Benchmark for Mn2(HPO3)F2 (Pnma)

Volume. Calculations give 11.93 Å³/atom with r²SCAN+U. Measurements give 11.86 Å³/atom (100 K, diffraction).